YP2 [P21/c] by r²SCAN+rVV10 → cell volume per atom 19.6 Å³ per atom
Cu2TmSi2 [I4/mmm] by DFT-r2SCAN → cell volume per atom 15.2 Å³ per atom
Li3AlSe3 [P3m1] by DFT-r2SCAN → cell volume per atom 21.4 Å³ per atom
C49 zirconium disilicide by DFT-r2SCAN → cell volume per atom 16.8 Å³ per atom; vs expt.: volume 16.79 Å³/atom (diffraction)